{"formula": "3R β-CuCNS", "sg": "R3m", "case": "point defect Ge_{S}, site fraction 1/8", "experiment": "undoped CuCNS (beta, hexagonal (rhombohedral), R3m): band gap 3.6 eV (powder, UV-visible absorption)", "xc": "r²SCAN+rVV10", "calculated widest gap near the Fermi level [eV]": 1.217, "calculated gap between filled and empty levels [eV]": 0.000}
{"formula": "wurtzite GaN", "sg": "P63mc", "experiment": "band gap 3.4 eV (wurtzite, optical)", "xc": "HSE06", "calculated widest gap near the Fermi level [eV]": 3.205, "calculated gap between filled and empty levels [eV]": 3.205}
{"formula": "Mg₃BN₃", "sg": "P6₃/mmc", "case": "point defect Se_{Mg} (3-fold site), site fraction 1/24", "xc": "PBE0", "calculated widest gap near the Fermi level [eV]": 1.966, "calculated gap between filled and empty levels [eV]": 1.966}
{"formula": "SnPSe₃", "sg": "P2₁/c", "case": "point defect Bi_{Se} (site 2 of 3), site fraction 1/24", "experiment": "undoped SnPSe3 (P21/c): band gap 1.73 eV (single crystal)", "xc": "r2SCAN", "calculated widest gap near the Fermi level [eV]": 1.048, "calculated gap between filled and empty levels [eV]": 0.000}
{"formula": "MgHg2Zn2Te5", "sg": "Cm", "xc": "N12-SX", "calculated widest gap near the Fermi level [eV]": 1.006, "calculated gap between filled and empty levels [eV]": 1.006}
{"formula": "Zn₅Hg₂MgS₈", "sg": "P3m1", "xc": "WC", "calculated widest gap near the Fermi level [eV]": 0.715, "calculated gap between filled and empty levels [eV]": 0.715}
{"formula": "SnCoLi₂S₄", "sg": "Pc", "case": "point defect Zn_{Li} (site 2 of 2), site fraction 1/8", "experiment": "undoped SnCoLi2S4 (monoclinic, Pc): band gap 2.42 eV", "xc": "r2SCAN", "calculated widest gap near the Fermi level [eV]": 0.870, "calculated gap between filled and empty levels [eV]": 0.031}
{"formula": "SnFeLaSrO₆", "sg": "Pc", "case": "point defect Sb_{Sn}, site fraction 1/4", "xc": "r2SCAN", "remark": "not the ground state", "calculated widest gap near the Fermi level [eV]": 1.170, "calculated gap between filled and empty levels [eV]": 0.000}
{"formula": "Ga3AlP4", "sg": "C2221", "case": "Si substituting for Ga (site 1 of 2), 1 in 12", "xc": "PBEsol", "calculated widest gap near the Fermi level [eV]": 1.394, "calculated gap between filled and empty levels [eV]": 0.000}
{"formula": "ZrTeS₄", "case": "point defect Sb_{S} (next to 2 Te and 1 Zr) in a sheet, site fraction 1/48", "xc": "HSE06", "remark": "doubtful: the cells may differ in a second way, such as a distortion that only some of them made, so their differences needn't come from the stated change", "calculated widest gap near the Fermi level [eV]": 1.215, "calculated gap between filled and empty levels [eV]": 0.621}
{"formula": "PtCoF₆", "sg": "R-3", "case": "point defect Ni_{Co}, site fraction 1/4", "xc": "r2SCAN", "calculated widest gap near the Fermi level [eV]": 1.349, "calculated gap between filled and empty levels [eV]": 1.349}
{"formula": "Ag₃PSe₄", "sg": "Pmn2₁", "case": "vanadium substitutional on Ag (site 1 of 2), 16.7% V substitution", "xc": "DD-PBE0", "calculated widest gap near the Fermi level [eV]": 0.601, "calculated gap between filled and empty levels [eV]": 0.601}
{"formula": "BiCu₂YO₂Se₂", "sg": "P4mm", "case": "point defect Br_{Se} (site 1 of 2), site fraction 1/8", "xc": "HSE06", "calculated widest gap near the Fermi level [eV]": 1.196, "calculated gap between filled and empty levels [eV]": 0.000}
{"formula": "AlSb", "sg": "F-43m", "case": "Hf substituting for Al, 1 in 27", "experiment": "undoped AlSb (F-43m): band gap 1.6 eV", "xc": "LDA", "calculated widest gap near the Fermi level [eV]": 0.975, "calculated gap between filled and empty levels [eV]": 0.000}
{"formula": "Al₂InAs₃", "sg": "P3m1", "xc": "PBEsol", "calculated widest gap near the Fermi level [eV]": 0.791, "calculated gap between filled and empty levels [eV]": 0.791}
{"formula": "Zn₂Cd₄S₅Te", "sg": "Cm", "case": "neutral point defect V_{Cd} (site 1 of 4), 24-atom host supercell", "xc": "r²SCANh", "calculated widest gap near the Fermi level [eV]": 1.787, "calculated gap between filled and empty levels [eV]": 0.000}
{"formula": "Ga3Al4P2As5", "sg": "I-4m2", "case": "neutral Ga vacancy (next to 2 As and 2 P), 28-atom cell", "xc": "HSE06", "calculated widest gap near the Fermi level [eV]": 1.631, "calculated gap between filled and empty levels [eV]": 0.000}
{"formula": "Al₂Ga₆NP₇", "sg": "Pm", "case": "neutral point defect V_{Ga} (site 6 of 6), 32-atom host supercell", "xc": "BLYP", "calculated widest gap near the Fermi level [eV]": 0.717, "calculated gap between filled and empty levels [eV]": 0.000}
{"formula": "Sn₃TiS₇Se", "sg": "R3m", "xc": "r2SCAN", "calculated widest gap near the Fermi level [eV]": 0.718, "calculated gap between filled and empty levels [eV]": 0.718}
{"formula": "ordered Hf₀.₅Zr₀.₅O₂", "sg": "I4₁md", "case": "neutral point defect V_{Hf}, 24-atom host supercell", "xc": "EV93", "calculated widest gap near the Fermi level [eV]": 3.066, "calculated gap between filled and empty levels [eV]": 0.555}
{"formula": "YNa₂KCl₆", "sg": "R3", "case": "neutral point defect V_{Cl} (site 1 of 2), 30-atom host supercell", "xc": "r2SCAN", "calculated widest gap near the Fermi level [eV]": 4.124, "calculated gap between filled and empty levels [eV]": 0.894}
{"formula": "BS₂", "sg": "P2₁/c", "case": "point defect C_{B} (site 2 of 2), site fraction 1/8", "xc": "HSE06+D3(BJ)", "calculated widest gap near the Fermi level [eV]": 1.719, "calculated gap between filled and empty levels [eV]": 1.719, "net spin moment of the cell [μB]": 1, "largest spin moment on one atom [μB]": 0.343}
{"formula": "AgScSrSSe₂", "sg": "Cmcm", "case": "neutral point defect V_{Se}, 36-atom host supercell", "xc": "HSE06", "calculated widest gap near the Fermi level [eV]": 1.216, "calculated gap between filled and empty levels [eV]": 1.216}
{"formula": "monazite-type PbSeO₄", "case": "neutral point defect V_{O} (site 3 of 4), 24-atom host supercell", "experiment": "undoped PbSeO4 (P21/c): band gap 4.3 eV (powder, diffuse reflectance)", "xc": "HSEsol", "calculated widest gap near the Fermi level [eV]": 4.330, "calculated gap between filled and empty levels [eV]": 4.330}
{"formula": "AlCsH₂", "sg": "Cmcm", "case": "neutral point defect V_{Cs}, 64-atom host supercell", "xc": "HSE06", "calculated widest gap near the Fermi level [eV]": 1.423, "calculated gap between filled and empty levels [eV]": 0.000}
{"formula": "CsH", "sg": "P-6m2", "case": "point defect Ba_{Cs}, site fraction 1/18", "experiment": "CsH (Fm-3m): band gap 4.4 eV (at zero pressure)", "xc": "HSE06", "remark": "doubtful: the k-mesh, or the interpolation on it, may be too coarse", "calculated widest gap near the Fermi level [eV]": 3.202, "net spin moment of the cell [μB]": 1, "largest spin moment on one atom [μB]": 0.016}
{"formula": "nevskite (BiSe)", "sg": "P-3m1", "case": "V substituting for Bi (site 1 of 3), 1 in 18", "xc": "HSE12", "remark": "doubtful: the moment doesn't fit the electron count, so bands are partly filled on this k-mesh", "calculated widest gap near the Fermi level [eV]": 0.281, "calculated gap between filled and empty levels [eV]": 0.000, "net spin moment of the cell [μB]": 2.998, "largest spin moment on one atom [μB]": 2.660}
{"formula": "Al₅In₃PAs₇", "sg": "Pm", "case": "neutral point defect As_{In} (site 2 of 3), 32-atom host supercell", "xc": "HSE06", "calculated widest gap near the Fermi level [eV]": 0.458, "calculated gap between filled and empty levels [eV]": 0.458}
{"formula": "MgCd7S4Se4", "sg": "P1", "case": "Zn substituting for Cd (site 2 of 7), 1 in 14", "xc": "HSE06", "calculated widest gap near the Fermi level [eV]": 2.056, "calculated gap between filled and empty levels [eV]": 2.056}
{"formula": "BiCsO₂", "sg": "C2/c", "case": "point defect Sb_{Bi}, site fraction 1/8", "xc": "PBEsol0", "calculated widest gap near the Fermi level [eV]": 3.898, "calculated gap between filled and empty levels [eV]": 3.898}
{"formula": "Ga₂Te₅", "sg": "I4/m", "experiment": "Ga2Te5 (I4/m): smallest direct gap 1.36 eV (film, optical absorption corrected for scattering)", "xc": "HLE17", "calculated widest gap near the Fermi level [eV]": 1.355, "calculated gap between filled and empty levels [eV]": 1.355}
{"formula": "ordered Mg₀.₂₅Zn₀.₇₅O", "sg": "Cmmm", "experiment": "Mg0.25Zn0.75O (alloy, wurtzite, P63mc): band gap 3.8 eV (film, 300 K, optical absorption)", "xc": "HSE06", "calculated widest gap near the Fermi level [eV]": 3.101, "calculated gap between filled and empty levels [eV]": 3.101}